ReCo₂Si₇ (rhenium cobalt silicide) (Cmcm)
functional: PBE
volume per atom: 13.5 Å3/atom

L10 FeNi (P4/mmm), +1% biaxial strain in the (001) plane
functional: PET-OMat-S (machine-learned potential)
volume per atom: 11.3 Å3/atom
experiment: unstrained FeNi (P4/mmm): volume 11.49 Å³/atom (diffraction)

PbTi2SnO6 (P4/mmm)
functional: MACE-MPA-0+D3(BJ) (machine-learned potential)
volume per atom: 12.2 Å3/atom

ZrTiSi₄ (zirconium titanium silicide) (Pmmn), +3% biaxial strain in the (010) plane
functional: SevenNet-0 (machine-learned potential)
volume per atom: 16.2 Å3/atom